Computed values

| compound | symmetry | system | measured | method | remark | result |
|---|---|---|---|---|---|---|
| Ag2CuIn | P4/mmm | - | - | r2SCAN | without LO-TO splitting | ω_max(Γ) 169 cm⁻¹ |
| orthorhombic Ga₂AlP₃ | No. 36 | - | - | optPBE-vdW | - | volume 21.0 Å3/atom |
| Cu2HgSnS4 | I-42m | -1% uniaxial strain along [110] | unstrained Cu2HgSnS4 (I-42m): band gap 0.83 eV (powder, UV/Vis/NIR diffuse reflectance) | HISS | - | calculated lowest direct bandgap 1.406 eV; energy relative to the unstrained structure 0.562 meV per atom; stress along the uniaxial loading direction (positive for tension) -0.839 GPa |
| cubic La₃AlO | No. 221 | on the lattice of La3SnO | - | HSE06 | - | calculated band-gap energy 0.00 eV |